Calculated properties

| crystal | space group | system | functional | remark | result | experiment |
|---|---|---|---|---|---|---|
| Hf3InN4 | Pm-3m | Sc_Hf center, substituted fraction x = 1/24 | GGA-PBEsol | - | length of lattice vector a 4.558 Å; avg. dopant–NN distance (6 neighbors) 2.285 Å; relative change in mean atomic volume -0.082 % | - |
| CaLi2 (100) surface | I4/mmm | thickness t = 17.1 Å | PW91 | - | workfunction 2.8 eV | - |
| TiZr2N3 | P-3m1 | neutral V_N center (next to 6 Zr), supercell size: 24 atoms | optB88-vdW | - | density of states within about 0.4 eV of the Fermi energy 0.413 states/eV per atom | - |
| Al4P3As | Amm2 | neutral P_As center, biaxial ε_∥ = -1.2% on (001), 32 atoms/cell | LDA | - | average nearest-neighbor outward relaxation at the defect site -0.058 Å; maximum change in position of a host atom 0.061 Å | - |
| VSe2 | P-3m1 | nanosheet, 4L | PBE+D3(BJ) | not the ground state | density of states within about 0.2 eV of the Fermi energy 0.683 states/eV per atom; spin polarization near the Fermi level -1.95 %; highest spin magnetic moment among all atomic sites 0.351 μB | - |
| Hf2MoWO10 | Cm | - | GGA-PBEsol | doubtful: the cell and its end members may not have kept one structure | energy relative to the composition-weighted average of HfWO5 and HfMoO5 in their Pm forms 1.075 meV atom⁻¹ | - |
| MgCd3Zn4Se8 | P3m1 | - | GGA-PBE | - | electron effective mass 0.09 m₀ | - |
| SnGe4SiN8 | C2/m | C_N center (next to 3 Ge and 1 Si), doped with 6.25% carbon | PBE0 | - | highest spin magnetic moment among all atomic sites 0.343 μB | - |
| CuBiOTe | P4/nmm | Sb substituting for Te, 1 in 8 | GGA-PBE | doubtful | energy of substitution 0.6 eV | - |
| Al2PAs (11-20) surface | P3m1 | thickness t = 6.0 Å | GGA-PBEsol | doubtful: it includes the strain energy of another functional's geometry | E_surf 0.9 J/m^2 | - |
| RbNa3F4 | Pm-3m | - | AM05 | - | bulk modulus B 39 GPa | - |
| ε-Ag3Sn | Pmmn | (100) surface, 4.9 Å film | PET-MAD-S 1.6 (machine-learned potential) | - | E_surf 0.7 J/m^2 | - |
| AlCu | P4/mmm | (110) surface, 11.8 Å film | LDA | - | workfunction 4.7 eV | - |
| zinc-blende BP (110) surface | - | thickness t = 16.1 Å | HSE06@PBE | - | IP 5.9 eV | - |
| Ni3Al4 | P-1 | neutral V_Al center (site 1 of 2), 35-atom simulation cell, Al-rich chemical potentials | r²SCAN | doubtful: it includes the strain energy of another functional's geometry | E_f 2.6 eV | - |
| Mg2SiGeO6 | Cm | neutral V_O center (next to 2 Ge, 1 Mg and 1 Si), supercell size: 30 atoms | GGA-PBE | - | calculated largest gap near E_F 3.192 eV; calculated E_LUMO − E_HOMO 3.192 eV | - |
| beta-NiAl (110) surface | - | thickness t = 8.2 Å | SevenNet-l3i5 (machine-learned potential) | - | E_surf 1.5 J/m^2 | - |
| MoCoSi | F-43m | (110) surface, 3.9 Å film | r²SCAN | doubtful | workfunction 4.6 eV | - |
| CdZnS2 | P3m1 | (11-20) surface, 6.0 Å film | GGA-PBE | - | IP 6.1 eV | - |
| In4GaAs2Sb3 (010) surface | Cm | thickness t = 6.7 Å | r²SCAN | - | E_vac − E_CBM 4.4 eV | - |
| InY2AlN4 (11-20) surface | P3m1 | thickness t = 9.0 Å | GGA-PBEsol | - | E_vac − E_CBM 2.7 eV | - |
| SrTiO3 | Imma | - | optB86b-vdW | - | calculated largest gap near E_F 1.896 eV; calculated E_LUMO − E_HOMO 1.896 eV | SrTiO3 (Pm-3m): band gap = 3.24 eV (powder, diffuse reflectance) |
| MgIn2S4 | I41/amd | Sn_In center, substituted fraction x = 1/8 | GGA-PBEsol | - | energy of substitution 0.8 eV | - |
| Ge2SbGaTe5 | P3m1 | neutral V_Te center (next to 6 Ge), 36-atom host supercell, chemical potentials taken from the elemental phases | LDA | doubtful: it includes the strain energy of another functional's geometry | E_f 1.6 eV | - |
| SiGeO4 | P21/c | - | HSE06@PBE | - | calculated band-gap energy 4.6 eV | - |
| CsLaCdN2 (100) surface | Cmc21 | thickness t = 5.6 Å | PET-MAD-S 1.6 (machine-learned potential) | - | E_surf 0.8 J/m^2 | - |
| Sr2FeH6 | Fm-3m | - | GGA-PBE | - | formation enthalpy -0.5 eV/atom | - |
| WMo2S6 | Cm | nanosheet, layer count 1 | PET-MAD-S 1.6+D3(BJ) (machine-learned potential) | - | cleaving energy 0.5 J/m^2 | - |
| BeZnO2 (110) surface | I-42d | thickness t = 9.0 Å | GGA-PBEsol | - | calculated band-gap energy 2.7 eV | - |
| W2Mo2S7Se | Pm | sheet, 1 layer | LDA | doubtful | E_vac − E_CBM 4.2 eV | - |
| NaScSTe | R3m | - | GGA-PBE | - | bulk modulus B 41 GPa | - |
| InGa3TeSe3 | P3m1 | Bi_Se center (site 2 of 3), doped with 8.33% bismuth | PBE+D3(BJ) | - | length of lattice vector a 3.901 Å; lattice constant c 16.61 Å; avg. dopant–NN distance (3 neighbors) 2.693 Å; relative change in mean atomic volume 1.352 % | - |